Calculated properties

1. trigonal CsNO2 (P3121): derived from HSE06, and from the study of self-trapping (r²SCAN, with the carrier's self-interaction removed), with any spin-orbit correction calculated bandgap with any SOC correction, minus the depth of the hole polaron level 1.45 eV
2. tetragonal CHf3O8 (I-42m): r²SCAN magnetic moment per atom 0.0 Bohr magnetons per atom
3. wurtzite GaP (P63mc): r²SCAN calculated electronic band gap 1.7 eV; vs measured: GaP (wurtzite, P63mc): band gap 2.13 eV (nanostructure, 4 K)
4. rhombohedral BaCaGaO6Sb (R3): r²SCAN+rVV10 volume per atom 12 Å³/atom
5. cubic Ag2F6In2S (Fd-3m): the study of doping limits (r²SCAN, against HSE06's band edges) VBM-referenced Fermi energy at the hole-doping limit -0.70 eV, CBM energy minus n-type Fermi-level pinning energy -0.36 eV
6. KMg3Sn2Sb3O15 (P-3): HSE06 calculated minimum vertical gap between the valence and conduction bands 4.42 eV
7. Zr4Nb4Si8Sb4Se3S (P4mm): r²SCAN compression modulus 125 GPa
8. orthorhombic ordered Cd0.5Zn0.5S (Pmn21): HSE06 calculated electronic band gap 2.6 eV